[MACE-MPA-0 (machine-learned potential)] W4Ir3RhCo2 in C2: volume = 14 Å³/atom
[r²SCAN] Mo2Ru in P-3m1: volume = 15 Å³/atom
[PBEsol] TaPt2 in Immm: volume = 16 Å³/atom [experiment: TaPt2 (Cmcm): volume = 15.90 Å³/atom (diffraction)]
[SevenNet-0 (machine-learned potential)] HfZrTi2O8 in Cm: volume = 13 Å³/atom
[PBEsol] MnFe3PtNi in Pmm2, at 5 GPa (remark: doubtful): volume = 11 Å³/atom
[r²SCAN] Mg3Ni2In2 in R-3m: volume = 18 Å³/atom
[LDA] ZrTaC2 in P-3m1: volume = 12 Å³/atom
[MEAM (force field)] manganese metal in P63/mmc: volume = 13 Å³/atom [experiment: Mn (I-43m): volume = 12.21 Å³/atom (298 K, diffraction)]
[PBEsol] ZnGa3AsTe4 in P1: volume = 28 Å³/atom
[HSE12s] tin in R-3m: volume = 27 Å³/atom [experiment: Sn (I41/amd): volume = 27.05 Å³/atom (diffraction)]
[EAM (force field)] σ-Ta2Al in P42/mnm, +3.6% biaxial strain in the (110) plane: volume = 19 Å³/atom
[r²SCAN] Ca3BeGe6 in Pm: volume = 23 Å³/atom
[vdW-DF2] Co5CuAl4 in P4/mmm, at 10 GPa: volume = 11 Å³/atom
[PBEsol] Ti2TaNbCo12 in P4/mmm, +0.8% uniaxial strain along [100]: volume = 11 Å³/atom
[PET-MAD-S 1.6 (machine-learned potential)] thortveitite (scandium disilicate) in C2/m, at 10 GPa: volume = 11 Å³/atom [experiment: Sc2Si2O7 (C2/m) at ambient pressure: volume = 11.47 Å³/atom (diffraction)]
[PET-OMat-S (machine-learned potential)] Cd3SbBr3 in Pm-3m: volume = 30 Å³/atom
[PBEsol] Mo2Ag2NiAl3 in P4mm: volume = 15 Å³/atom
[PBEsol] In3Ga4SbAs6 in R3m, -1% biaxial strain in the (0001) plane: volume = 26 Å³/atom
[HSE06] magnesium telluride in P42/mnm, +1% uniaxial strain along [100]: volume = 35 Å³/atom [experiment: unstrained MgTe (P63mc): volume = 33.00 Å³/atom (diffraction)]
[OFR2] Cr3Fe in Pm-3n (remark: doubtful): volume = 11 Å³/atom
[r2SCAN+D3(BJ)] Sb2As2Se3Te3 in R3m: volume = 28 Å³/atom
[r²SCAN] AlB2-type plutonium diboride, +2% uniaxial strain along [0001] (remark: not the ground state): volume = 12 Å³/atom [experiment: unstrained PuB2 (P6/mmm): volume = 11.38 Å³/atom (diffraction)]
[PBEsol] LaMn2GeSi in I4mm, spins alternating (100) planes: volume = 17 Å³/atom
[r2SCAN+SOC] Au4In in I4/m: volume = 18 Å³/atom
[vdW-DF3-opt2] In2GaP3 in P-4m2: volume = 24 Å³/atom
[PBEsol] MgBe7S5Se3 in P3m1: volume = 16 Å³/atom
[HSE06] LN-type zinc metatitanate, +1.2% uniaxial strain along [0001]: volume = 10 Å³/atom
[PBEsol] tetragonal dichromium boride, at 3 GPa: volume = 9 Å³/atom [experiment: Cr2B (I4/mcm) at ambient pressure: volume = 9.67 Å³/atom (diffraction)]
[PBEsol] CdPb3S3Se in R3m: volume = 25 Å³/atom
[PBEsol] Hf3GeSn2 in P3m1: volume = 27 Å³/atom
[HSE06+D3(BJ)] 3R-tantalum diselenide in R3m, at 8 GPa: volume = 19 Å³/atom [experiment: TaSe2 (P63/mmc) at ambient pressure: volume = 21.75 Å³/atom (diffraction)]
[PBEsol] Cd4SSeTe2 in C2/m: volume = 24 Å³/atom